DFT results

Compound, Symmetry, System, Theory, Bulk modulus [GPa], measured
Ni2Mo, P63/mmc, -, EAM (force field), 157, -
WO3, P4/nmm, -, PET-OMAD-S (machine-learned potential), 173, WO3 (P21/c): bulk modulus 27 GPa
face-centered cubic Ni, -, -, PBEsol, 228, "bulk modulus 183 GPa (fcc, polycrystal)"
rock-salt LuSe, -, -, PBE, 83, -
cubic BaCl2, Fm-3m, -, PBEsol, 34, BaCl2 (Pnma): bulk modulus 47.2 GPa
ordered SrW0.5Mo0.5O3, Fm-3m, -, PET-OMat-S (machine-learned potential), 147, -
ScCu2GaO4, P-3m1, -, PBEsol, 154, -
NaYNi4Si2, P-6m2, -, PET-OMat-S (machine-learned potential), 62, -
B2 NiZr, -, -, PBEsol, 152, -
InAlTe3, P63/mmc, -, PET-OMat-S (machine-learned potential), 40, -
Ta3B2Si, P-3m1, -, PET-OMAD-S (machine-learned potential), 191, -
Ge3P4, Fd-3m, -, PBE, 74, -
SeMoO6, P4/mmm, -, PET-MAD-S 1.6 (machine-learned potential), 166, -
In2GaSb3, I-4m2, -, PET-OMat-S (machine-learned potential), 37, -
Bi, Im-3m, -, PBEsol, 62, Bi (R-3m): bulk modulus 33 GPa (298 K)
ordered In0.5Al0.5N, P3m1, -, PET-OMAD-S (machine-learned potential), 159, -
rutile HfO2, -, -, PBE, 213, "HfO2 (PbCl2 type, Pnma): bulk modulus 340 GPa"
GaAlP2, R3m, on the lattice of GaAlAs2, PET-OMat-S (machine-learned potential), 42, -
Cd6S3Se2Te, Cm, -, PET-OMat-S (machine-learned potential), 46, -
MgGeO3, C2/m, using the MgSiO3 cell parameters, PBE, 162, "unstrained MgGeO3 (ilmenite, R-3): bulk modulus 187 GPa"
HfZrTiS6, P3m1, -, MACE-MPA-0 (machine-learned potential), 94, -
InSe, Pnnm, using the InS cell parameters, PBE, 35, unstrained InSe (phase not stated): bulk modulus 24 GPa
cubic NbC, -, -, PBE, 302, bulk modulus 311 GPa (NaCl type)
Co3NiHf4, Im-3m, -, PET-OMat-S (machine-learned potential), 147, -
ZrSi2C3, P3m1, -, SevenNet-0 (machine-learned potential), 193, -
layered LiCoO2, R-3m, -, PBEsol, 158, "bulk modulus 149 GPa (powder, high-pressure X-ray diffraction)"
Mg3P2, P-3m1, -, PET-OMat-S (machine-learned potential), 62, -
TiGe, P63/mmc, -, PBE, 82, -
Co4InGe3, R3, -, MACE-MPA-0 (machine-learned potential), 139, -
Ag3Cu3Sn2, Pm, -, PET-OMAD-S (machine-learned potential), 102, -
rock-salt LiCl, -, -, PET-MAD-S 1.6 (machine-learned potential), 35, "bulk modulus 29.8 GPa (rocksalt, 298 K, isothermal, from compiled compressibilities)"
Ba2Zr2Ti3O12, R-3, -, rigid-ion Morse (force field), 138, -